Calculated properties

Calculations on BiSb5Se9 (space group #157) with BLYP+D3 yield a calculated band-gap energy of 0.41 eV.
As measured, Fe2P (P-62m) has a band gap of 0 eV (metallic, no gap). With HSE06, we obtain for Fe2P (space group #62) a calculated band-gap energy of 0.00 eV.
Calculations on LaNiGeN (space group #129) with HSE06 yield a calculated band-gap energy of 0.00 eV.
With HLE17, we obtain for Ga6AsN5 (space group #157) a calculated band-gap energy of 1.40 eV.
Calculations on the (010) surface of V5Ni (space group Cmmm) (6.0 Å film) with HSE06 yield a calculated band-gap energy of 0.00 eV.
In the lab, bulk ZnV2O6 (C2/m) shows a band gap of 2.09 eV (powder, diffuse reflectance). With OFR2, we obtain for the (110) surface of ZnV2O6 (space group #38) (thickness t = 7.4 Å) a calculated band-gap energy of 2.12 eV.
With PBEsol, we obtain for a (001)-oriented slab of Ti5O2 (≈8 Å thick, Ti → Zr substitution at the outermost Ti sites) a calculated band-gap energy of 0.00 eV.
With HSE06, we obtain for the (110) surface of BaSr2Ca3 (space group #123) (thickness t = 9.7 Å) a calculated band-gap energy of 0.00 eV.